Simulation summary

crystal  space group  system  method  remark  result  measured
hexagonal ScNiAl  P6_3/mmc, #194  -  r²SCAN  -  crystallographic density D_x 4.560 g/cm3; avg. NN distance r_NN 2.606 Å; lattice parameter a 4.268 Å; c 6.029 Å; mean bond length between the Al site and its 10 nearest neighbours 2.774 Å  -
orthorhombic TiRhCoNi  Pmmm, #47  -  GGA-PBEsol  -  density of states within about 0.4 eV of the Fermi energy 0.995 states/eV per atom; spin polarization ratio near the Fermi energy -22.78 %; maximum zone-centre phonon frequency ω_max of the modelled cell 288.5 cm-1; maximum atom-resolved spin moment 0.973 μ_B; mixing enthalpy with respect to P4/mmm TiRhCo2 and P4/mmm TiRhNi2 5.249 meV per atom  -
monoclinic Ga3AlN3As  Pm, #6  -  r²SCAN  -  lattice parameter a 5.476 Å; lattice parameter b 3.352 Å; c 5.890 Å; crystallographic density D_x 5.423 g/cm3; avg. NN distance r_NN 2.006 Å; lattice angle β of the conventional cell 90.53 °  -
InSnSb  P3m1  -  GGA-PBEsol  -  lowest optical phonon frequency at Γ (imaginary shown as negative) 84.90 cm-1  -
rhombohedral LaAsO3  R3m, #160  -  GGA-PBEsol  without LO-TO splitting  maximum zone-center phonon frequency (no LO-TO splitting) 723 cm-1  -
cubic TaPtCu4  F-43m, #216  -  BLYP  -  density of states within about 0.2 eV of the Fermi energy 0.545 states/eV per atom  -
trigonal ordered Nb0.5Ta0.5S1.5Se0.5  P3m1, #156  -  r2SCAN+rVV10  -  crystallographic density D_x 6.188 g/cm3; avg. NN distance r_NN 2.492 Å; lattice parameter a 3.397 Å; c 12.05 Å; mean bond length between the Nb site and its 6 nearest neighbours 2.533 Å  -
tetragonal SrAgPd2Ga  I-4m2, #119  -  r²SCAN  -  formation energy per atom -0.47 eV/atom  -
Na3LiSr2O4  Cm  +2% biaxial strain in the (100) plane  GGA-PBEsol  -  cell volume per atom 14.8 Å^3/atom  -
ScInAl2N4  C2/m  -  GGA-PBEsol  doubtful  directional harmonic mean hole mass ⟨1/m_h*⟩⁻¹ 0.527 m_0  -
tetragonal NaBaSF  P4/nmm, #129  -  HSE  -  calculated bandgap energy 4.35 eV  -
orthorhombic SiC  Cmmm, #65  at 8 GPa  r2SCAN+D3(BJ)  -  cell volume per atom 13.4 Å^3/atom  SiC (R3m) at ambient pressure: volume = 10.35 Å³/atom (diffraction)
rhombohedral Ba2CuO2F  R-3m, #166  biaxially strained by +2% in the (0001) plane  RS-DDH  -  calculated minimum direct band gap 4.734 eV  -
HfFe5  F-43m  at 5 GPa  HSE  -  cell volume per atom 13.4 Å^3/atom  -
trigonal Ti3CN2  P-3m1, #164  -  GGA-PBEsol  -  elastic constant C33 533.2 GPa; elastic constant C44 223.2 GPa; isotropically averaged Drude plasma energy 6.614 eV; Drude plasma frequency for light polarized in the basal plane 6.579 eV; bare c-axis plasma frequency ω_p,c 6.685 eV; direction-averaged ρλ 7.709 10⁻¹⁶ Ω m²  -
Zn2PbGeP4  I-4  -  GLLB-SC  -  directional harmonic mean hole mass ⟨1/m_h*⟩⁻¹ 0.145 m_0  -
kesterite-type Li2CuPS4  -  -  PET-OMAD-S (machine-learned potential)  -  lowest optical phonon frequency at Γ (imaginary shown as negative) 83.24 cm-1  -
rhombohedral PrNiO3  -  -  r²SCAN  doubtful: the cells may be in different spin or electronic states, so their differences needn't come from the stated change  cell volume per atom 11.0 Å^3/atom  PrNiO3 (Pnma): volume = 11.11 Å³/atom (diffraction)
cubic PdPtIn2  Fm-3m, #225  in the PdNiIn2 lattice  HSE  without LO-TO splitting  maximum zone-center phonon frequency (no LO-TO splitting) 168 cm-1  -
cubic AlN  F-43m, #216  -  PBEsol on HSE06 bands + spin-orbit coupling  -  directionally averaged electron mobility at room temperature 629.2 cm2/V·s; directionally averaged hole mobility at room temperature 27.13 cm2/V·s  AlN (P63mc): electron mobility = 426 cm²/(V s); AlN (wurtzite, P63mc): hole mobility = 14 cm²/(V s) (300 K, intrinsic)
orthorhombic WMoIrAl  Pmmm, #47  -  PET-OMat-S (machine-learned potential)  -  bulk modulus B 245 GPa  -
GeSi3  C2/m  -  HSE  -  crystallographic density D_x 3.141 g/cm3; avg. NN distance r_NN 2.363 Å; lattice parameter a 12.88 Å; lattice parameter b 3.888 Å; c 6.726 Å; lattice angle β of the conventional cell 100.0 °  -
MgCN2  R-3m  at 8 GPa  MACE-MPA-0 (machine-learned potential)  -  cell volume per atom 10.8 Å^3/atom  -
Zn2Ge2P2SbAs  P1  +2.4% biaxial strain in the (001) plane, other dimensions held  HSE  without LO-TO splitting  maximum zone-center phonon frequency (no LO-TO splitting) 354 cm-1  -
stannite Cu2HgGeTe4  -  -  DFT-LDA  -  lowest optical phonon frequency at Γ (imaginary shown as negative) 38.58 cm-1  -
tetragonal Rb2NaAuO  P4/mmm, #123  -  PBEsol+D3  -  cell volume per atom 26.9 Å^3/atom  -
trigonal Ga6N2P3As  P3m1, #156  biaxially strained by +1% in the (0001) plane  r²SCAN  -  density of states within about 0.4 eV of the Fermi energy 0.047 states/eV per atom; strain energy 2.313 meV per atom; mean in-plane stress (negative in compression) 2.067 GPa  -
Fe5Al4Si  P4/mmm  +3% biaxial strain in the (110) plane  PET-OMat-S (machine-learned potential)  -  strain energy 20.76 meV per atom; mean in-plane stress (negative in compression) 8.814 GPa  -
rhombohedral TaMo4  R-3m, #166  -  r²SCAN  without LO-TO splitting  maximum zone-center phonon frequency (no LO-TO splitting) 247 cm-1  -
V3Ni2  I4/mmm  +1% uniaxial strain along [001]  vdW-DF3-opt1  -  density of states within about 0.2 eV of the Fermi energy 0.904 states/eV per atom; strain energy 1.065 meV per atom; uniaxial normal stress (compression negative) 3.067 GPa  -
monoclinic LaIr  C2/m, #12  -  mBEEF  -  cell volume per atom 30.6 Å^3/atom  -
Ba6SSe3Te2  C2/m  -  GGA-PBEsol  -  lowest optical phonon frequency at Γ (imaginary shown as negative) 39.55 cm-1; relative permittivity ε_r (electronic contribution, averaged over directions) 5.728; average κ_L at room temperature 2.485 W/m-K; mean phonon thermal conductivity κ_ph at room temperature, excluding phonon-isotope scattering 2.501 W/m-K; zero-frequency electronic refractive index (directional average) 2.393  -